Simulation summary

niobium monosulfide in P3m1, Zn_Nb, substitution level 1/18 / r2SCAN / DOS within ~0.4 eV of EF: 0.580 states/eV per atom
ordered PbSnSe0.5Te1.5 (100) in C2/m, film thickness 7.3 Å / r2SCAN / surface energy σ: 0.55 J m-2
Co2MoSi3 in R3m / PBEsol (remark: doubtful: the gap is so narrow that the bands may be inverted) / average electron effective mass: 1.41 m₀
LaAg2Zn in R-3m / r2SCAN / a-axis lattice constant: 4.620 Å / c-axis length: 14.69 Å
Y4RuNi3 (110) in P4/mmm, film thickness 11.8 Å / r2SCAN+rVV10 / DOS within ~0.2 eV of EF: 0.710 states/eV per atom
Mn2FeCoN4 in I-4 / GAM / DOS within ~0.4 eV of EF: 0.817 states/eV per atom
TaRuCo in P63/mmc / r2SCAN / DOS within ~0.4 eV of EF: 0.601 states/eV per atom
FrSnBr3 in Pm-3m, neutral V_Br, simulation box of 35 atoms / r2SCAN / mean outward relaxation of the nearest neighbours around the defect: -0.214 Å / largest host-atom relaxation distance: 0.430 Å
TiAg2 (10-11) in P6/mmm, film thickness 4.5 Å / PBEsol / DOS within ~0.2 eV of EF: 1.098 states/eV per atom
B2 nickel monoaluminide, Cr_Ni, 12.5% Cr-doped / r2SCAN+SOC / DOS within ~0.4 eV of EF: 0.403 states/eV per atom / total spin magnetic moment of the cell: 1.621 μ_B / largest local magnetic moment (spin contribution): 1.811 μ_B / magnitude of the largest atomic orbital magnetic moment: 0.011 μ_B
calcium thiosilicate in Fddd, Ag_Ca, substitution level 1/8 / MS0 (remark: doubtful: it includes the strain energy of another functional's geometry) / substitution energy: 5.43 eV
Sn2TiO4 in P4_2/mbc / r2SCAN+rVV10 / theoretical largest energy gap near the Fermi level: 1.222 eV / theoretical ε(lowest unoccupied) − ε(highest occupied): 1.222 eV; vs observed: band gap = 1.5 eV (powder, surface photovoltage spectroscopy)
tellurium dioxide (010) in Fdd2, film thickness 10.6 Å / r2SCAN+rVV10 / EA: 2.61 eV
Au2ZnAl2 (010) in Pmmn, film thickness 4.3 Å / r2SCAN+D3(BJ) / surface energy σ: 1.23 J m-2
Au3Cu2Zn3 in P-62m, Pd_Au, substitution level 1/9 / r2SCAN+SOC / DOS within ~0.4 eV of EF: 0.296 states/eV per atom
FrLiZnPo2 in I-4m2 / HSE06 / a-axis lattice constant: 4.635 Å / c-axis length: 16.27 Å / density: 6.778 g cm⁻³ / mean NN distance: 3.083 Å / shortest interatomic contact: 2.833 Å
Ga3Al4P7 in R3, neutral V_Al (site 1 of 2), simulation box of 28 atoms / LDA (remark: doubtful: the moment doesn't fit the electron count, so bands are partly filled on this k-mesh) / theoretical largest energy gap near the Fermi level: 1.219 eV / theoretical ε(lowest unoccupied) − ε(highest occupied): 0.000 eV
MnSe2O5 in C2/c, neutral Se_i, simulation box of 32 atoms / r2SCAN+rVV10 / total spin magnetic moment of the cell: 20 μ_B / largest local magnetic moment (spin contribution): 4.358 μ_B
SrCa2Cu9 in C2/m / r2SCAN / a-axis lattice constant: 9.068 Å / lattice constant b: 5.232 Å / c-axis length: 8.798 Å
L21 TaNi2Ga (110), film thickness 8.4 Å / HSE06 / theoretical electronic band gap: 0.00 eV
Ti4CoBi2 in C2/c, neutral V_Ti, simulation box of 28 atoms / BEEF-vdW / DOS within ~0.4 eV of EF: 1.051 states/eV per atom
In3Al3P2As4 in P3m1, neutral P_As (site 4 of 4), 48-atom supercell, elemental reference states / HSE06 / formation enthalpy: -0.13 eV
ZrMnPt2, film, in (100) orientation,, thickness ~8 Å, Fe replacing the outermost Mn atoms / HSE06 (remark: doubtful) / WF: 4.14 eV
L10 AuCu in P4/mmm, W substituting for Au, 1 in 16 / PBEsol / DOS within ~0.4 eV of EF: 0.380 states/eV per atom
HfTaSnSe6 in P3m1, Nb_Ta, substitution level 1/4 / SCAN / DOS within ~0.4 eV of EF: 0.245 states/eV per atom
Rh2Pt3 in I4/mmm / PET-MAD-S 1.6 (machine-learned potential) / formation enthalpy: -0.06 eV atom⁻¹
Y6In2C in Fm-3m, (111) surface, 22.4 Å film / r2SCAN+D3(BJ)-ATM+SOC (remark: doubtful: it includes the strain energy of another functional's geometry) / surface energy σ: 1.15 J m-2
URuGa (10-10) in P-62m, film thickness 17.4 Å / PBEsol / mean NN distance: 2.625 Å / distance between the top and bottom atomic planes of the slab: 15.96 Å / shortest interatomic contact: 2.513 Å
braggite (PdPt3S4), neutral Pd_S, 32-atom supercell, elemental reference states / MACE-MPA-0 (machine-learned potential) / formation enthalpy: 2.29 eV
CaSc2Pt3 in P4/mmm, Ag_Pt (14-fold site), substitution level 1/12 / BEEF-vdW (remark: doubtful) / substitution energy: 1.68 eV
In2GaNSb2 (11-20) in P3m1, film thickness 4.1 Å / r2SCAN / surface energy σ: 0.19 J m-2
YSnSi in Fdd2 / HSE06 / DOS within ~0.4 eV of EF: 0.349 states/eV per atom